First-principles data

DFT-r2SCAN gives ZrO₂(001) [Pnma] (thickness t = 4.8 Å) a CBM depth below vacuum of 2.29 eV. In the lab, ZrO2 (phase not stated) shows an electron affinity of 2.5 eV.
HSEsol gives ordered Sn₀.₂₅Si₀.₇₅(112̄0) [P3m1] (10.0-Å-thick slab passivated with hydrogen) a CBM depth below vacuum of 3.21 eV.
PBE+D3 predicts that In₂GaP₃(100) [I4̄m2] (thickness t = 8.2 Å) has a CBM depth below vacuum of 3.83 eV.
r2SCAN+rVV10 gives a two-dimensional (2D) nanosheet of GeBi₂Se₂Te₂ [R3m] (1L nanosheet) (remark: doubtful) a CBM depth below vacuum of 5.48 eV.
PBE+D3(BJ) gives a two-dimensional (2D) nanosheet of Hf₃S₅Se [Cm] (1L nanosheet) a CBM depth below vacuum of 5.08 eV.
DFT-PBEsol predicts that a two-dimensional (2D) nanosheet of MoTe₄Br has a CBM depth below vacuum of 4.11 eV.
DFT-PBE gives a neutral S vacancy (site 1 of 3) in a sheet of Sn2PtS3Se3 (27-atom cell) (remark: doubtful) a CBM depth below vacuum of 5.13 eV.
DFT-PBEsol gives the (110) surface of cubic K3Sb [Fm-3m] (8.9 Å film) a CBM depth below vacuum of 2.68 eV. In experiments on K3Sb (cubic, Fm-3m), the electron affinity is 0.9 eV (p-type).
DFT-PBE gives the (110) surface of zinc-blende AlP [F-43m] (9.7 Å film) a CBM depth below vacuum of 4.66 eV.
DFT-PBEsol gives YCrO₃(001) [Pnma] (thickness t = 10.4 Å) (remark: not the ground state) a CBM depth below vacuum of 3.45 eV.
HSE06@PBE gives CdHgZnS₃(010) [Cm] (thickness t = 8.1 Å) a CBM depth below vacuum of 4.26 eV.
DFT-PBE gives ordered PbSe₀.₂Te₀.₈(100) [C2/m] (thickness t = 19.8 Å) a CBM depth below vacuum of 4.02 eV.
DFT-HSE06 predicts that a thin film exposing the (110) face of CuCl (thickness ≈ 9 Å, F substituted for the outermost Cl) has a CBM depth below vacuum of 3.86 eV.
vdW-DF-cx predicts that ordered Ge₀.₅Si₀.₅O₂(110) [C222₁] (thickness t = 5.0 Å) has a CBM depth below vacuum of 4.00 eV.
DFT-PBEsol gives layered hexagonal AlN(0001) (thickness t = 6.3 Å) a CBM depth below vacuum of 2.15 eV. Measurements on AlN (wurtzite, P63mc) find an electron affinity of 1.9 eV (298 K).
DFT-PBE gives the (11-20) surface of GaAlP2 [P3m1] (3.9 Å film) a CBM depth below vacuum of 3.77 eV.
rev-vdW-DF2 gives a two-dimensional (2D) nanosheet of 2H-WS₂ [P6₃/mmc] (number of layers: 2) a CBM depth below vacuum of 4.15 eV. As measured, WS2 (R3m) has an electron affinity of 3.62 eV (film, 1 layer, inverse photoemission with UPS).
DFT-r2SCAN gives rock salt AgCl(110) (thickness t = 9.6 Å) a CBM depth below vacuum of 4.33 eV. Experiment gives AgCl (Fm-3m) an electron affinity of 3 eV.
DFT-HSE06 gives zinc blende ZnS(110) [F4̄3m] (thickness t = 11.4 Å) a CBM depth below vacuum of 3.11 eV. Experimentally, it has an electron affinity of 3.8 eV ((110) face, photoemission ionisation energy minus band gap).
HSE06@PBE gives a two-dimensional (2D) nanosheet of WSSe [P3̄m1] (1L nanosheet) (remark: doubtful) a CBM depth below vacuum of 3.65 eV.
HSE06@PBE gives rutile MgF₂(100) [P4₂/mnm] (thickness t = 9.4 Å) a CBM depth below vacuum of 2.76 eV.
PBE+D3 predicts that ordered MgSn₀.₅Si₀.₅N₂(100) [I4̄] (thickness t = 9.4 Å) has a CBM depth below vacuum of 4.76 eV.
DFT-r2SCAN gives orthorhombic BaI₂(001) [Pnma] (thickness t = 21.1 Å) a CBM depth below vacuum of 2.08 eV.
DFT-PBEsol predicts that K₂TiF₆(101̄0) [P3̄m1] (thickness t = 19.8 Å) has a CBM depth below vacuum of 2.50 eV.
PBE0@PBE gives the (010) surface of BaSeS [Cc] (9.9 Å film) a CBM depth below vacuum of 2.44 eV.
r2SCAN+rVV10 gives HfThSi₂O₈(100) [I4̄m2] (thickness t = 10.3 Å) a CBM depth below vacuum of 2.59 eV.
DFT-PBEsol predicts that the (100) surface of Rb2CdCl4 [I4/mmm] (10.4 Å film) has a CBM depth below vacuum of 3.00 eV.
DFT-PBEsol predicts that Li₂SbNbO₆(112̄0) [R3̄] (thickness t = 5.1 Å) has a CBM depth below vacuum of 4.07 eV.
DFT-PBEsol predicts that PbSn₄Te₅(110) [I4/mmm] (thickness t = 6.4 Å) has a CBM depth below vacuum of 3.49 eV.
PBE+D3(BJ) gives a sheet of β-GaSe [P63/mmc] (4 layers) a CBM depth below vacuum of 4.08 eV. As measured, GaSe (phase not stated) has an electron affinity of 3.35 eV.
DFT-PBE predicts that RbLaO₂(112̄0) [R3̄m] (thickness t = 3.8 Å) has a CBM depth below vacuum of 1.23 eV.
revPBE gives γ-CuBr(110) [F4̄3m] (thickness t = 12.1 Å) a CBM depth below vacuum of 3.02 eV.